Calculated properties

| Compound | Symmetry | System | Theory | Result | measured |
|---|---|---|---|---|---|
| SnBr2 | Pnma | ε_[001] = -1.5%, uniaxial | rev-vdW-DF2 | mean atomic volume 30.9 Å³/atom | - |
| MnRu2PtNi4 | P4/mmm | - | vdW-DF-cx | mean density of states in a window of roughly ±0.2 eV centred on E_F 1.481 states/eV per atom; spin polarisation of the electronic states near the Fermi level 14.30 %; largest local magnetic moment (spin contribution) 2.493 Bohr magnetons | - |
| Sc4RuAu2Ga | R-3m | - | r2SCAN meta-GGA | mean density of states in a window of roughly ±0.2 eV centred on E_F 0.574 states/eV per atom; polycrystalline shear modulus in the Voigt-Reuss-Hill approximation 39.31 GPa; VRH Young's modulus 105.9 GPa; stiffness matrix element C11 174.3 GPa; stiffness matrix element C12 93.70 GPa; stiffness matrix element C13 75.88 GPa | - |
| BiGaO3 | P4mm | - | DFT-LDA | hole eff. mass (directional harmonic avg.) 0.666 m_e | - |
| CeLi2In | P4/mmm | P4/mmm ordered phase, 67% dissimilar pairs | PET-OMat-S (machine-learned potential) | mean atomic volume 22.2 Å³/atom | - |
| AgGaClBr3 | P1 | - | r2SCAN meta-GGA | computed minimum direct band gap 3.385 eV | - |
| ZnNiO2 | Pmmm | - | rigid-ion Morse (force field) | mean atomic volume 9.1 Å³/atom | - |
| Co4NiAl3 | P4mm | - | WC | magnetic moment per atom 0.60 μB per atom | - |
| MgHfTe2 | P6_3/mmc | - | GGA-PBEsol | formation energy -0.69 eV per atom | - |
| FePtNi14 | Amm2 | -1.5% equibiaxial strain in (100) | MACE-MPA-0 (machine-learned potential) | strain energy E_s 7.487 meV per atom; direction-averaged in-plane stress σ_ip (positive for tension) -7.341 GPa | - |
| Mn2AlB2 MAB phase | - | ε_[001] = -1%, uniaxial | HSE06 hybrid DFT | mean atomic volume 8.7 Å³/atom | unstrained Mn2AlB2 (Cmmm): volume 9.35 Å³/atom (diffraction) |
| In3Ga3N2As4 | P3m1 | - | PBE0 | computed VBM–CBM gap 0.77 eV | - |